Crystal & Space group & System & Theory & Remark & Result & experiment \\
\hline
LaMnSi & P4/nmm & spins alternating (110) planes & GGA-PBEsol & - & density of states within about 0.4 eV of the Fermi energy 1.015 states/eV per atom; largest atomic spin magnetic moment 1.698 μB; energy relative to the FM-initialized state 39.75 meV per Mn atom & LaMnSi (P4/nmm): ordered moment = 3.27 μB (powder, for Mn, 1.4 K, neutron diffraction) \\
Ni16Ti6Ge7 & Fm-3m, #225 & biaxially strained by +1.2% in the (110) plane & r²SCAN & - & density of states within about 0.4 eV of the Fermi energy 0.657 states/eV per atom & - \\
Sc2NbO5 & Cmc21 & - & GGA-PBEsol & - & density of states within about 0.4 eV of the Fermi energy 0.362 states/eV per atom & - \\
L12 PdFe3 & - & spin-paired calculation & r²SCAN & - & density of states within about 0.4 eV of the Fermi energy 1.789 states/eV per atom & - \\
CSi2 & P3m1 & - & r²SCAN & - & density of states within about 0.4 eV of the Fermi energy 0.183 states/eV per atom & - \\
VMoO5 & P4/n & +2.4% shear strain between [001] and [110] & GGA-PBEsol & doubtful: the cells may differ in a second way, such as a distortion that only some of them made, so their differences needn't come from the stated change & density of states within about 0.4 eV of the Fermi energy 0.251 states/eV per atom; electron spin polarization in an energy window around E_F 22.96 %; largest atomic spin magnetic moment 0.537 μB & unstrained VMoO5 (P4/n): ordered moment = 0.41 μB (for V, 2 K, neutron powder diffraction) \\
PdS2 & Pbca, #61 & biaxially strained by -1% in the (001) plane & PBE+D3(BJ) & doubtful & density of states within about 0.4 eV of the Fermi energy 0.159 states/eV per atom; strain-induced change in total energy 1.988 meV atom⁻¹ & - \\
Nb7TaN8 & Pmm2, #25 & ε = +4.5% along [010], all other strain components zero & r²SCAN & - & density of states within about 0.4 eV of the Fermi energy 0.165 states/eV per atom; strain-induced change in total energy 41.57 meV atom⁻¹; uniaxial tensile stress (negative in compression) 27.38 GPa & - \\
TaNbC & Pm & - & GGA-PBE & - & density of states within about 0.4 eV of the Fermi energy 0.381 states/eV per atom & - \\
CuMo2 & P-3m1, #164 & - & DFT-LDA & - & density of states within about 0.4 eV of the Fermi energy 0.918 states/eV per atom & - \\
Nb2TaN3 & Pmn21, #31 & (001)-plane biaxial strain: +1.6%, cell clamped out of plane & r²SCAN & - & density of states within about 0.4 eV of the Fermi energy 0.075 states/eV per atom; strain-induced change in total energy 14.39 meV atom⁻¹; average in-plane normal stress (+ tensile, − compressive) 12.93 GPa & - \\
Co2CuO2S2 & Imma, #74 & +1% uniaxial deformation along [001] & vdW-DF-cx & doubtful & density of states within about 0.4 eV of the Fermi energy 0.565 states/eV per atom & - \\